Simulation summary

At the mBEEF level, SrGaN (space group P4/nmm) (-2% uniaxial strain along [100]) shows a DOS near EF (about ±0.2 eV) of 0.168 states/eV per atom, an elastic strain energy of 1.730 meV per atom and a σ (uniaxial, tension positive) of -1.280 GPa.

According to r2SCAN meta-GGA, trigonal BaYCu2Ge2 (space group No. 164) has an E_form of -0.61 eV/atom.

According to PBEsol+U, CuNiGe3O8 (space group Cm) (remark: doubtful) has a directionally averaged hole effective mass (harmonic mean) of 1.675 m_e.

According to r2SCAN-L, trigonal Sn3Se4Te2 (space group No. 164) (-1.6% axial strain in the [11-20] direction) has a DOS near EF (about ±0.2 eV) of 0.177 states/eV per atom.

According to r2SCAN meta-GGA, Cu2TlAlSe3S (space group P1) has an E_form of -0.55 eV/atom.

According to r2SCAN meta-GGA, orthorhombic TiVSn2O8 (space group No. 71) has an a of 6.172 Å, a cell parameter along the b axis of 6.547 Å, a c of 6.587 Å, a density of 5.792 g/cc and an average nearest-neighbor distance of 1.960 Å.

According to DFT (PBEsol), tetragonal TaPt2 (space group No. 139) has a wavenumber of the lowest-lying optical phonon at the Brillouin zone centre (negative if imaginary) of 111.8 cm-1.

At the PET-OMAD-S+D3(BJ) (machine-learned potential) level, trigonal MgHg2Zn3Te6 (space group No. 156) (-3.6% axial strain in the [0001] direction) shows a V/N of 29.4 A^3/atom.

According to PET-MAD-S 1.6 (machine-learned potential), tetragonal YRu2P2 (space group No. 139) has a V/N of 15.5 A^3/atom.

According to HSE06 hybrid DFT, rhombohedral InGaN2 (space group No. 166) has a calculated band gap of 1.70 eV. Experimentally, In0.5Ga0.5N (alloy, wurtzite, P63mc) has a band gap of 1.75 eV (film, 295 K, optical absorption).

At the HSE06 hybrid DFT level, MgTaN2 (space group R-3m) (remark: without LO-TO splitting) shows an ω_max(Γ) of 713 cm-1.

At the DFT (PBEsol) level, Mo (space group Im-3m) shows a K0 of 280 GPa. Experimentally, it has a bulk modulus of 272.5 GPa (bcc).

At the HSE06 hybrid DFT level, Ni5SiP (space group P4/mmm) shows a DOS near EF (about ±0.2 eV) of 0.370 states/eV per atom.

According to r2SCAN+D3(BJ), hexagonal SrPdO3 (space group No. 182) has a static εr of 12.7.

At the PET-MAD-S 1.6+D3(BJ) (machine-learned potential) level, rhombohedral Al7As3Sb4 (space group No. 160) shows a K0 of 59 GPa.

At the DFT-LDA level, rhombohedral Sc2AsSe (space group No. 166) (lattice parameters set to Sc2AsS values) shows a DOS near EF (about ±0.2 eV) of 0.368 states/eV per atom and a Fermi velocity averaged over the Fermi surface of 6.426 10⁵ m/s.

At the DFT (PBEsol) level, trigonal CdMg5S5Se (space group No. 156) shows a K0 of 56 GPa.

At the DFT (PBEsol) level, tetragonal ScNb2Zn (space group No. 123) shows a ρ0 × λ (∥ c) of 13.15 10⁻¹⁶ Ω m².

According to PBEsol+SOC, Sr2MnO3 (space group Immm) (-1% uniaxial strain along [010]) has a DOS near EF (about ±0.2 eV) of 0.185 states/eV per atom, a maximum spin magnetic moment on a single atom of 3.143 Bohr magnetons and a maximum absolute m_orb over all atomic sites of 0.024 Bohr magnetons.

At the HSE06 hybrid DFT level, trigonal ZrVInC (space group No. 164) (remark: doubtful: it includes the strain energy of another functional's geometry) shows an E_form of -0.60 eV/atom.

At the DFT (PBEsol) level, alpha-SrSiO3 (space group No. 15) ((100) in-plane biaxial strain of -0.8%) shows a wavenumber of the lowest-lying optical phonon at the Brillouin zone centre (negative if imaginary) of 86.96 cm-1.

At the DFT-LDA level, Mg2HgI4 (space group R-3m) shows a wavenumber of the lowest-lying optical phonon at the Brillouin zone centre (negative if imaginary) of 19.83 cm-1.

According to DFT-LDA, La4Lu (space group R-3m) (at 2 GPa) has a calculated band gap of 0.00 eV.

According to PET-OMAD-S (machine-learned potential), MgAl2Se4 (space group I-42m) (+3% biaxial strain in the (001) plane) has an elastic strain energy of 10.17 meV per atom and an average in-plane stress (tensile positive) of 2.127 GPa.